Comparing methods with experiment: lattice constant c

### Ba3MgTa2O9 (P-3m1)
| source | value | notes |
|---|---|---|
| DFT (r2SCAN) | 7.103 Å | calculated |
| PBE0 | 7.095 Å | calculated |
| DFT (PBE) | 7.155 Å | calculated |
| expt. | 7.067 Å | trigonal |
| expt. | 7.095 Å | hexagonal perovskite, ceramic, 298 K |
| expt. | 7.094 Å | 1:2 ordered hexagonal perovskite |
| expt. | 7.094 Å | hexagonal perovskite, B-site ordered, ceramic, powder XRD |

### Ca4In2N (I41/amd)
| source | value | notes |
|---|---|---|
| DFT (PBEsol) | 28.66 Å | calculated |
| expt. | 29.077 Å | powder diffraction |

### CeNi2Si2 (I4/mmm)
| source | value | notes |
|---|---|---|
| DFT (r2SCAN) | 9.47 Å | calculated |
| DFT (PBEsol) | 9.422 Å | calculated |
| expt. | 9.58 Å | diffraction |
| expt. | 9.556 Å | diffraction |
| expt. | 9.576 Å | polycrystal, Guinier powder X-ray diffraction |

### rhombohedral Lu6MoO12 (R-3)
| source | value | notes |
|---|---|---|
| hybrid DFT (HSE06) | 9.168 Å | calculated |
| DFT (r2SCAN) | 9.137 Å | calculated |
| expt. | 9.127 Å | powder X-ray diffraction |

### LiMnTiF6 (P321)
| source | value | notes |
|---|---|---|
| PBE+U | 4.789 Å | calculated |
| expt. | 4.701 Å | trigonal, LiMnGaF6 type |

### Chevrel-type Mo6CdS8
| source | value | notes |
|---|---|---|
| DFT (r2SCAN) | 10.83 Å | calculated |
| expt. | 10.729 Å | Chevrel phase, rhombohedral, hexagonal axes |

### hexagonal perovskite Ba5Nb4O15
| source | value | notes |
|---|---|---|
| hybrid DFT (HSE06) | 11.81 Å | calculated |
| DFT (r2SCAN) | 11.82 Å | calculated |
| DFT (LDA) | 11.59 Å | calculated |
| expt. | 11.778 Å | 5H |
| expt. | 11.75 Å | Ba5Ta4O15 type |
| expt. | 11.794 Å | powder XRD |
| expt. | 11.788 Å | 293 K, powder X-ray diffraction |

### Gd5Fe2B6 (R-3m)
| source | value | notes |
|---|---|---|
| PBE+U | 23.57 Å | calculated |
| expt. | 23.44 Å | 298 K |